First-principles data

| formula | space group | case | theory | remark | result | experiment |
|---|---|---|---|---|---|---|
| CoPd$_{2}$Pt$_{2}$ | I4/mmm | (110) facet, d$_{slab}$ = 3.8 Å | DFT-r2SCAN | - | work function 5.21 eV | - |
| PdPtScZr | - | thin film exposing the (110) face, approx. thickness 9 Å, Ag instead of the outermost Pd | DFT-HSE06 | - | work function 3.78 eV | - |
| monoclinic WO3 | P21/c | Ge substituting for W (site 2 of 2), 1 in 8 | LAK | - | total spin moment m$_{s}$ of the cell 2 Bohr magnetons; maximum local spin moment 0.686 Bohr magnetons | - |
| Al$_{7}$Co$_{2}$GeMn$_{6}$ | I4mm | middle dopant–dopant configuration | DFT-r2SCAN | - | a 5.474 angstrom; length of lattice vector c 27.64 angstrom; shortest Ge···Ge pair distance d$_{min}$ 3.642 angstrom | - |
| Co2GaGe2 | P-3m1 | (0001) surface, 4.7 Å film | DFT-PBEsol | - | work function 4.85 eV | - |
| Ag$_{4}$Al$_{3}$ | R3m | - | DFT-PBEsol | doubtful | electronic density of states near the Fermi level (within about 0.4 eV) 0.263 states/eV per atom | - |
| Ba3LaAg4 | P4/mmm | (110) surface, 13.9 Å film | DFT-HSE06 | doubtful: it includes the strain energy of another functional's geometry | surface formation energy 0.46 J m⁻² | - |
| As$_{2}$La | P2$_{1}$/c | - | DFT-PBEsol | - | V/N 24.2 Å^3/atom | As2La (Cc): volume 24.90 Å³/atom (295 K, diffraction) |